In experiments on unstrained NaMnPO4 (Pnma), the volume is 11.46 Å³/atom (diffraction). According to CHGNet 0.3.0 (machine-learned potential), maricite sodium manganese(II) phosphate (under biaxial strain of -1% in the (100) plane) (remark: not the ground state) has a cell volume per atom of 12.3 Å³/atom.
According to DFT (PBE), GaAlP2 (#156) (ordered P3m1 structure with 38% unlike-atom pairs) has a cell volume per atom of 20.9 Å³/atom.
At the r²SCAN+SOC level, gallium bismuthide (GaBi) (#194) (remark: doubtful: it relaxed to a cell whose proportions differ from the given one's by over 8%) shows a cell volume per atom of 27.2 Å³/atom.
When PrAg2Si2 (I4/mmm) is measured, the volume is 19.15 Å³/atom (diffraction). According to DFT (PBE), PrAg2Si2 (#139) has a cell volume per atom of 19.4 Å³/atom.
Experimentally, LiFePO4 (Pnma) has a volume of 10.41 Å³/atom (diffraction). According to DFT (PBE), LFP (LiFePO4) (#43) has a cell volume per atom of 10.6 Å³/atom.
According to DFT (PBEsol), Hf2TaGeO8 (#25) has a cell volume per atom of 10.7 Å³/atom.
According to rSCAN, CdHgSeTe (R3m) has a cell volume per atom of 32.3 Å³/atom.
At the PET-MAD-S 1.6+D3(BJ) (machine-learned potential) level, Bi2TeSe (#156) (-3% strain applied along the [1-100] axis) shows a cell volume per atom of 32.0 Å³/atom.
Experiment gives SrCl2 (Fm-3m) a volume of 28.23 Å³/atom (diffraction). According to MS2, strontium chloride (SrCl2) (#58) has a cell volume per atom of 33.6 Å³/atom.
At the SevenNet-l3i5 (machine-learned potential) level, Ta4C5 (#87) (under biaxial strain of +2% in the (001) plane) shows a cell volume per atom of 12.6 Å³/atom.
As measured, unstrained AlN (P63mc) has a volume of 10.43 Å³/atom (diffraction). At the WC level, wurtzite AlN (P63mc) (+2.4% uniaxial strain along [11-20]) shows a cell volume per atom of 10.7 Å³/atom.
According to MACE-MPA-0 (machine-learned potential), Cs2Ni3P2I2 (#42) (P = 2 GPa) has a cell volume per atom of 27.6 Å³/atom.
At the rev-vdW-DF2 level, zirconium diselenide (ZrSe2) (#164) shows a cell volume per atom of 25.6 Å³/atom.
At the DFT-LDA level, Mo2Se3Te (#156) (under biaxial strain of -0.75% in the (0001) plane) shows a cell volume per atom of 20.2 Å³/atom.
At the DFT (PBEsol) level, HfGeSiO6 (P2) shows a cell volume per atom of 18.0 Å³/atom.
According to PET-OMat-S+D3(BJ) (machine-learned potential), GeSi3C4 (#156) (-0.75% strain applied along the [0001] axis) has a cell volume per atom of 10.6 Å³/atom.
Experimentally, Fe (Im-3m) has a volume of 11.64 Å³/atom (10 K, diffraction). At the BLYP level, bcc Fe (Im-3m) shows a cell volume per atom of 12.0 Å³/atom.
As measured, ZrFe6Ge6 (P6/mmm) has a volume of 13.59 Å³/atom (diffraction). At the r2SCAN meta-GGA level, ZrFe6Ge6 (#191) (ferromagnetically ordered) (remark: doubtful) shows a cell volume per atom of 14.0 Å³/atom.
When K2TeCl6 (Fm-3m) at ambient pressure is measured, the volume is 28.96 Å³/atom (diffraction). According to r2SCAN meta-GGA, potassium hexachlorotellurate (K2TeCl6) (#225) (P = 1 GPa) has a cell volume per atom of 27.7 Å³/atom.
At the r2SCAN meta-GGA level, TiGeO4 (#216) (P = 3 GPa) shows a cell volume per atom of 22.1 Å³/atom.
According to rev-vdW-DF2, Sn2S3O12 (R-3) (-1% biaxial strain in the (0001) plane) has a cell volume per atom of 14.2 Å³/atom.
Experimentally, TlGaTe2 (I4/mcm) has a volume of 30.48 Å³/atom (diffraction). According to PET-OMAD-S (machine-learned potential), TlGaTe2 (I4/mcm) has a cell volume per atom of 29.4 Å³/atom.
According to PET-OMAD-S (machine-learned potential), SiGe (R-3m) has a cell volume per atom of 21.2 Å³/atom.
According to DFT (PBEsol), Ba2SrTi3O9 (P4mm) (+1.2% biaxial strain in the (001) plane) has a cell volume per atom of 12.6 Å³/atom.